DFT results

1. In<sub>4</sub>P<sub>3</sub>As (space group No. 8), +1.5% biaxial strain parallel to (001): MACE-MPA-0 (machine-learned potential) volume 27.8 Å³ per atom
2. TiMoCoAl5 (space group P4/mmm): DFT-LDA density of states within about 0.2 eV of the Fermi level 0.730 states/eV per atom
3. YInN<sub>2</sub> (space group No. 141): PET-OMat-S+D3(BJ) (machine-learned potential) lowest optical phonon at the zone centre (negative if imaginary) 123.9 cm⁻¹
4. Ta3WSi4C8 (space group I-4m2): DFT (PBE) (remark: doubtful: it includes the strain energy of another functional's geometry) energy of formation 0.26 eV per atom
5. 19H-SiC (space group No. 156), +1% biaxial strain parallel to (10-10): DFT (PBE) volume 10.7 Å³ per atom [expt.: unstrained SiC (P3m1): volume 10.34 Å³/atom (diffraction)]
6. Li<sub>2</sub>TaNbO<sub>6</sub> (space group No. 146): DFT (PBEsol) energy of formation -2.73 eV per atom
7. InAlO<sub>3</sub> (space group No. 194): HSE06 hybrid DFT calculated band gap 3.76 eV
8. NaCl-type SrTe, under biaxial strain of +3% in the (001) plane, other dimensions fixed: GW (G₀W₀@PBE) calculated band gap 2.98 eV [expt.: unstrained SrTe (Fm-3m): smallest direct gap 3.6 eV (optical spectroscopy)]
9. Al3GaN4 (space group Pm): LAK calculated band gap 4.39 eV [expt.: Al0.75Ga0.25N (alloy, wurtzite, P63mc): band gap 5.25 eV (film, 300 K, deep-UV photoluminescence)]
10. Co<sub>6</sub>Pd (space group No. 12), +1.2% biaxial strain parallel to (001): DFT (PBEsol) volume 11.2 Å³ per atom
11. 2H-SnS<sub>2</sub>, under uniaxial strain of +2% in the [1-100] direction: PET-OMAD-S+D3(BJ) (machine-learned potential) volume 21.1 Å³ per atom
12. SnGe<sub>3</sub>Si<sub>2</sub>N<sub>8</sub> (space group No. 6), +4.5% shear deformation between [001] and [010]: DFT (PBEsol) mean electron mass 0.30 electron masses
13. WMoSeTe<sub>2</sub>S (space group No. 156), +1.5% biaxial strain parallel to (0001): DFT (PBEsol) (remark: doubtful: the gap is so narrow that the bands may be inverted) mean electron mass 0.83 electron masses
14. ferroelectric orthorhombic HfO<sub>2</sub>: DFT (PBEsol) volume 11.0 Å³ per atom [expt.: HfO2 (P21/c): volume 11.53 Å³/atom (diffraction)]
15. Sn<sub>3</sub>Si<sub>2</sub>GeO<sub>12</sub> (space group No. 1): DFT (PBE) energy of formation -1.85 eV per atom
16. Ba<sub>3</sub>SnTi<sub>2</sub>O<sub>9</sub> (space group No. 123): MACE-MPA-0 (machine-learned potential) volume 13.6 Å³ per atom